First-principles data

At the HSE06 level, rhombohedral In6TeO12 [R-3, #148] shows a calculated band gap of 2.93 eV.
According to HSE06, triclinic PdTeBr2 [P-1, #2] has a calculated band gap of 1.25 eV.
According to HSE06, CuInSiTe4 [I-4] has a calculated band gap of 1.75 eV.
According to HSE06, rhombohedral MgTeO3 [R-3, #148] has a calculated band gap of 4.70 eV.
According to TASK, monoclinic InMg2AgSe4 [Cm, #8] has a calculated band gap of 1.25 eV.
At the r2SCAN level, Hg2Ge2AsP3 [C2] shows a calculated band gap of 0.09 eV.
At the HSE06+D3 level, ScSbTe3 [R3m] shows a calculated band gap of 0.42 eV.
At the HSE06 level, trigonal V2Sc4O9 [P-3c1, #165] shows a calculated band gap of 2.56 eV.
At the HSE06+D3 level, ilmenite-type LiAsO3 shows a calculated band gap of 6.26 eV.
According to DD-r²SCANH with spin-orbit coupling, tetragonal BeMgTe2 [I-42d, #122] has a calculated band gap of 3.05 eV.
According to HSE06, hexagonal NdPO4 (remark: 4f levels left out) has a calculated band gap of 7.03 eV.
Experimentally, ZnBa2TeO6 (12-layer polytype, R-3m) has a band gap of 3.52 eV (powder, UV-visible absorption). At the r²SCANh level, cubic ZnBa2TeO6 [Fm-3m, #225] shows a calculated band gap of 2.58 eV.